Compound  Symmetry  System  observed  Functional  Remark  Result
Ni3Ir  Cmmm  -  -  r²SCAN with spin–orbit coupling  -  orbital moments (spins along b, Ir) 0.060 μB; orbital moments (spins along a, Ir) 0.053 μB
Ag2GeO3  P212121  -  -  HSE06 with spin–orbit coupling  -  undoped carriers of each sign (600 K) 3.3e+14 per cm³
HfZrPt  Fmmm  -  -  DFT (r2SCAN)  -  field gradient Vzz (Pt) 15.8 ×10²¹ V/m²; field gradient's asymmetry (Pt) 0.50
BaAuScTe3  C2/m  -  -  r²SCAN+rVV10  -  quadrupole coupling size (Au) 105 MHz; highest NQR line (Au) 54.7 MHz
SrMgPt  Pnma  -  -  DFT (r2SCAN)  -  field gradient Vzz (Pt) -13.7 ×10²¹ V/m²; field gradient's asymmetry (Pt) 0.69
Cr3GeC2  P63/mmc  -  -  r²SCAN with spin–orbit coupling  -  magnetic anisotropy constant -0.76 MJ/m³; magnetic anisotropy energy -0.10 meV per magnetic atom
BaSc2Pt2  I4/mmm  -  -  DFT (r2SCAN)  -  field gradient Vzz (Pt) -28.1 ×10²¹ V/m²; field gradient's asymmetry (Pt) 0.00
Ca8RhAu2  C2/m  -  -  DFT (r2SCAN)  -  field gradient's asymmetry (Rh) 0.13; field gradient Vzz (Au) -2.52 ×10²¹ V/m²; field gradient's asymmetry (Au) 0.46; quadrupole coupling size (Au) 33.3 MHz; highest NQR line (Au) 17.2 MHz
Li3Cr4O8  R-3m  -  -  r²SCAN+U shifted to the HSE06 gap  -  direct absorption at 589 nm 6.3 per μm
ScPt2Au  I-4m2  -  -  DFT (r2SCAN)  -  quadrupole coupling size (Au) 188 MHz; highest NQR line (Au) 93.8 MHz
Zr2ICl5  Amm2  -  -  r²SCAN+rVV10 shifted to the HSE06 gap  -  refractive index at 589 nm 1.56
alpha-V2O5  Pmmn  C on O's site, site 4e at 0.25 0.57 1.0, in the growth that favours it most  -  r²SCAN+rVV10 with HSE06 band edges  -  formation energy with Fermi level at valence band top (charge +4) -3.67 eV; formation energy with Fermi level at valence band top (charge +2) 1.14 eV
LaH2/GaN(000-1) interface  -  -  -  r²SCAN with HSE06 band edges  this method failed its lab check  electron barrier 0.20 eV; hole barrier 2.96 eV
FeRhSe4  P21/c  -  -  DFT (r2SCAN)  -  Neel temperature 254 K; mean field temperature 368 K; fastest magnon speed 14 km/s; slowest magnon speed 8.1 km/s
Sc2(SeO3)3  P63/m  substitutional gadolinium impurity at the scandium site, in the growth that favours it most  -  r²SCAN with HSE06 band edges  -  formation energy with Fermi level in mid gap 0.54 eV
Ag3Cu3P2S8  P1  -  Ag1.5Cu1.5PS4 (alloy, Pmn21): band gap 2.37 eV (diffuse reflectance)  GW (G₀W₀@r²SCAN)  -  calculated least direct gap 2.44 eV; calculated band gap with spin-orbit coupling 2.35 eV; calculated least direct gap with spin-orbit coupling 2.43 eV
Ba2IrNSe  P4/mmm  -  -  r²SCAN+rVV10  -  field gradient Vzz (Ir) -61.2 ×10²¹ V/m²; field gradient's asymmetry (Ir) 0.00
Ti5Au2Al  I4/mmm  -  -  DFT (r2SCAN)  -  field gradient Vzz (Au) -19.6 ×10²¹ V/m²; field gradient's asymmetry (Au) 0.00; quadrupole coupling size (Au) 259 MHz; highest NQR line (Au) 130 MHz
Sc2Pd9Pt  P4/mmm  -  -  DFT (r2SCAN)  -  field gradient Vzz (Pt) -8.23 ×10²¹ V/m²; field gradient's asymmetry (Pt) 0.00
51R-SiC  -  -  -  DFT (r2SCAN)  signs depend on the cell's orientation  Pockels coefficient (r33) -0.12 pm/V
pyrochlore Cd2Re2O7  -  -  -  PBE+D3  -  net moment 0.00 μB/atom
Sr2FeRuO6  Fm-3m  -  -  DFT (r2SCAN)  -  Curie Weiss temperature -386 K
monoclinic AlNbO4  C2/m  interstitial Nb  -  r²SCAN with HSE06 band edges  -  zero phonon line (electron capture at charge +4) 2.48 eV
BaHfSi3O9  P-6c2  substitutional niobium impurity at the hafnium site  -  r²SCAN with HSE06 band edges  -  transition level above valence band (+1/0) 4.32 eV; transition level below conduction band (+1/0) 2.16 eV; transition level below conduction band (0/-1) 1.01 eV
calomel (HgCl)  -  -  -  r²SCAN+rVV10  -  field gradient Vzz (Hg) -51.5 ×10²¹ V/m²; field gradient's asymmetry (Hg) 0.00; quadrupole coupling size (Hg) 482 MHz; highest NQR line (Hg) 241 MHz
Rh4PtIn5  P4/mmm  -  -  DFT (r2SCAN)  -  field gradient Vzz (Pt) 4.08 ×10²¹ V/m²; field gradient's asymmetry (Pt) 0.00
amorphous Al0.8Nb0.2O1.7 on GaN  -  -  -  DFT (r2SCAN)  a learned potential made the glass  insulator density 3.214 g/cm³; insulator's optical permittivity 2.945
TiCo3Al2  Cmmm  -  -  r²SCAN with spin–orbit coupling  -  magnetic anisotropy constant 0.0095 MJ/m³; magnetic anisotropy energy 0.0014 meV per magnetic atom
MgIr2Si2  I4/mmm  -  -  DFT (r2SCAN)  -  quadrupole coupling size (Ir) 118 MHz; highest NQR line (Ir) 58.9 MHz
ScCoGa  P-62m  -  -  r²SCAN with spin–orbit coupling  -  orbital moments (spins along c, Ga) 0.000 μB; orbital moments (spins along a, Ga) -0.002 μB
HfVNi2Cu2Al2  P-4m2  -  -  r²SCAN with spin–orbit coupling  -  orbital moments (spins along c, Ni) -0.002 μB; orbital moments (spins along b, Ni) -0.004 μB
LiMg2RuH7  P63/mmc  p-type transport  -  HSE06 with spin–orbit coupling  The holes are so heavy that they may hop rather than move in bands, which the calculation assumes  Seebeck coefficient at 600 K (doping 1e+18 per cm³) 852 μV/K; Seebeck coefficient at 600 K (doping 1e+19 per cm³) 654 μV/K; Seebeck coefficient at 600 K (doping 1e+20 per cm³) 455 μV/K; Seebeck coefficient at 600 K (doping 1e+21 per cm³) 258 μV/K